Simulation summary

Compound & Symmetry & System & Functional & Volume [Å³/atom] & measured \\
\hline
HfTa2VO8 & C222, No. 21 & at 9 GPa & MACE-MPA-0 (machine-learned potential) & 13 & - \\
NbRh3 & P6_3/mmc, No. 194 & - & DFT-LDA & 14 & NbRh3 (Pm-3m): volume 14.34 Å³/atom (diffraction) \\
PdAgZnCd & F-43m, No. 216 & - & r2SCAN+SOC & 16 & - \\
V2Fe & P-3m1 & - & DFT (PBEsol) & 12 & - \\
Sr2ZrO2Te2 & I4/mmm & - & DFT-LDA & 21 & - \\
TiCo2 & C2/m & - & DFT (PBEsol) & 12 & TiCo2 (Fd-3m): volume 12.55 Å³/atom (diffraction) \\
MnIrCoSn & F-43m, No. 216 & - & TPSS & 14 & - \\
Mg4Pt2PdCu & R-3m, No. 166 & - & r2SCAN meta-GGA & 15 & - \\
MgCdB4 & Pmma, No. 51 & - & r2SCAN meta-GGA & 10 & - \\
Ba2CoZnO2S2 & P3m1, No. 156 & +2.4% biaxial strain in the (0001) plane & r2SCAN meta-GGA & 22 & - \\
ZrMoCrN3 & Imm2, No. 44 & - & DFT (PBEsol) & 10 & - \\
B20 RhSn & - & - & r2SCAN meta-GGA & 17 & volume 16.92 Å³/atom (diffraction) \\
Cd2HgC3N6 & C2/m, No. 12 & - & HSE06 hybrid DFT & 14 & - \\
InGa3Al2As2Sb4 & P1, No. 1 & +2% uniaxial strain along [010] & MACE-MPA-0 (machine-learned potential) & 29 & - \\
ScZrSnN & P-6m2, No. 187 & - & r2SCAN meta-GGA & 17 & - \\
TlMgSbBr6 & P312, No. 149 & - & PET-OMat-S (machine-learned potential) & 37 & - \\